Simulation summary

compound	symmetry	system	functional	remark	result	experimental value
monoclinic TaVO5	No. 6	at 3 GPa	HSE06 hybrid DFT	-	calculated band gap 2.23 eV	-
α-Zr	-	at 4 GPa	EAM (force field)	-	volume per atom 22.5 A^3/atom	Zr (P63/mmc) at ambient pressure: volume = 23.28 Å³/atom (diffraction)
In2GaAlN4	P3m1	-	DFT (PBEsol)	-	volume per atom 13.1 A^3/atom	-
orthorhombic Ca3Ni4Bi8	No. 55	-	DFT (PBE)	-	volume per atom 24.8 A^3/atom	-
monoclinic YAlO3	No. 9	-	GW (G₀W₀@PBE)	-	calculated band gap 5.55 eV	-
2H-CuInO2	-	-	DFT (PBEsol)	doubtful	ε_∞ (isotropic average) 5.513; directionally averaged long-wavelength refractive index 2.348	-
InPS2Te2	C2	-1% biaxial strain in the (001) plane	DFT-LDA	doubtful: the gap is so narrow that the bands may be crossed or inverted	calculated smallest valence-to-conduction band gap at the same k-point 0.259 eV	-
orthorhombic Ga2B2N3As	No. 25	at 2 GPa	r2SCAN+rVV10	-	volume per atom 13.4 A^3/atom	-
rhombohedral AlGaO3	No. 161	-	PET-OMAD-S (machine-learned potential)	-	frequency of the lowest Γ-point optical mode (negative values denote imaginary frequencies) 191.9 cm^-1	-
orthorhombic Ta2O5	No. 65	+1% biaxial strain in the (001) plane	DFT (PBEsol)	doubtful	strain-induced change in total energy 4.634 meV per atom	-
orthorhombic W6Ag	No. 69	+1.6% biaxial strain in the (100) plane, other dimensions held	PET-OMAD-S (machine-learned potential)	-	strain-induced change in total energy 13.44 meV per atom; direction-averaged in-plane stress σ_ip (positive for tension) 8.144 GPa	-
tetragonal ZrAg2	No. 139	-	PET-OMAD-S (machine-learned potential)	-	formation enthalpy -0.09 eV atom⁻¹	-
rhombohedral Hf5SiN8	No. 166	-	PET-OMAD-S (machine-learned potential)	-	frequency of the lowest Γ-point optical mode (negative values denote imaginary frequencies) 22.83 cm^-1	-
γ-InSe	No. 160	+0.5% biaxial strain in the (0001) plane	PBE+D3(BJ)	-	frequency of the lowest Γ-point optical mode (negative values denote imaginary frequencies) 39.38 cm^-1	-
Li6O2ClBr	P4/mmm	-	r2SCAN meta-GGA	-	calculated band gap 5.34 eV	-
cubic PbCl2	No. 225	-	DFT (PBEsol)	-	calculated smallest valence-to-conduction band gap at the same k-point 3.861 eV	PbCl2 (orthorhombic, Pnma): band gap = 4.86 eV (5 K, from n=1 and n=2 excitons, assumed hydrogenic, exciton series)